Mn(BF4)2 (Pnma): theory against experiment

Volume: calculated: r2SCAN+U 11.47 Å³/atom | lab: 11.58 Å³/atom (diffraction)